Computed values

formula  space group  case  functional  remark  net moment [μB/atom]  observed
rhombohedral Fe3AsO4F3  R3  -  PBE+U  -  0.0  -
trigonal SnVS3Se  P3m1  -  DFT-LDA  -  0.2  -
rhombohedral Ni3TeO6  R3  AFM, alternating (10-10) planes  DFT (r2SCAN)  -  0.0  -
L10 PtFe  P4/mmm  -1% (001) biaxial strain  DFT (r2SCAN)  -  1.7  unstrained PtFe (P4/mmm): net moment = 1.7 μB/atom
monoclinic SnFeP2O8  P2_1/m  -  PBE+U  -  0.0  -
orthorhombic W2Cr2V2Si5  Ibam  -  DFT (PBE)  -  0.1  -
tetragonal Ni6CoMn  P4/mmm  uniaxially strained by +3% along [001]  DFT-LDA  -  1.1  -
trigonal Ta2Co2Li2O9  P-3c1  -  DFT (r2SCAN)  -  0.0  -
trigonal BiMn2Cl  P3m1  pressure: 6 GPa  PBEsol+U  -  0.0  -
monoclinic V3HfO8  Pm  -  SCAN  -  0.2  -
monoclinic V3IrO8  C2/m  -  MS2  -  0.2  -
monoclinic V3TiO8  P2/m  -2.25% (001) biaxial strain  DFT (PBEsol)  -  0.2  -
tetragonal MnAl  P4/mmm  -  DFT (PBEsol)  not the ground state  0.0  -
VCrO4-III  -  uniaxially strained by -0.5% along [001]  SCAN  -  0.5  -
cubic FePd  Pm-3m  using the CoFe cell parameters  PW91  -  1.5  unstrained FePd (alloy, Fm-3m): saturation moment per atom = 1.685 μB (magnetic induction)
1T-VS2  -  using the CrS2 cell parameters  rVV10  -  0.3  -
ScMn2Sb2  P-3m1  -1.2% biaxial strain in the (0001) plane  DFT (PBEsol)  -  0.0  -
tetragonal IrCo  P4/nmm  ordered P4/nmm structure with 50% unlike-atom pairs  DFT (PBE)  -  0.7  -
monoclinic Sb2FeAlO6  C2/m  -  DFT (PBE)  doubtful  0.2  -
cubic Ca2OsNaO6  Fm-3m  -  DFT (r2SCAN)  -  0.1  -
VOCl  -  sheet, biaxially strained in plane by -1%  hybrid DFT (HSE06)  -  0.7  -
cubic GaMn3  Fm-3m  -  DFT (r2SCAN)  -  0.0  GaMn3 (cubic D0_3, Fm-3m): saturation moment per atom = 0.133 μB (film, 300 K, on V-buffered MgO, possible atomic disorder)
orthorhombic ZnMnO2  Pmc2_1  -3% (001) biaxial strain  SCAN  -  1.2  -
MgFe2Al2O6  Pnnm  -  PBE+U  -  0.0  -
orthorhombic Fe5Mn5Si6  Amm2  -  DFT (PBE)  -  1.3  -
Sr2TiFeO6  Fm-3m  -1.5% uniaxial strain along [110]  SCAN  doubtful: the run may have ended in a false, metastable or unconverged electronic or spin state  0.2  -
hexagonal Ga3Mn6MgAs3  P-6m2  -  DFT (PBEsol)  -  1.0  -
rhombohedral AuNi3Ge6  R-3m  -  DFT (PBE)  -  0.0  -
hexagonal AlInCu2Fe2  P-6m2  pressure: 5 GPa  PW91  -  0.7  -
tetragonal Fe2ScBaO5  P4/nmm  -  PBE+U  -  0.0  -
cubic RuZrPb2O6  Fm-3m  using the Ba2ZrRuO6 cell parameters  SCAN  -  0.0  -
tetragonal WRuO5  I4mm  pressure: 3 GPa  rSCAN  -  0.2  -